- CdBa2S3 [P-3m1]: SevenNet-0 (machine-learned potential) volume per atom 28.7 Å^3/atom; vs measured: CdBa2S3 (Pnma): volume = 27.77 Å³/atom (diffraction)
- ordered In0.5Ga0.5BAs2 [P1], (001) plane strained biaxially by +1.5%, remaining dimensions unchanged: evGW0@r²SCAN calculated bandgap 0.52 eV
- Pt6HfY [Cmmm], atomic ordering with Cmmm symmetry: r²SCAN volume per atom 16.6 Å^3/atom
- WTi3Se3Te5 [P3m1]: HSE density of states N(E) averaged over approximately E_F ± 0.4 eV 0.150 states/eV per atom
- C2H18HgN2O12S2 [P-1], at 1 gigapascals: MACE-MPA-0+D3(BJ) (machine-learned potential) volume per atom 9.0 Å^3/atom
- GaCo4 [I4/m], (001) plane strained biaxially by -3.6%, remaining dimensions unchanged: r²SCAN (remark: doubtful) orbital moment of the most magnetic element 0.061 μB, strain energy 39.77 meV per atom, average in-plane stress (tensile positive) -17.13 GPa
- ZnRh3Ca2 [R-3m], uniaxially strained by +1% along [0001]: PET-MAD-S 1.6 (machine-learned potential) volume per atom 17.7 Å^3/atom
- PdIrBa2O6 [Fm-3m]: LDA density of states N(E) averaged over approximately E_F ± 0.2 eV 1.259 states/eV per atom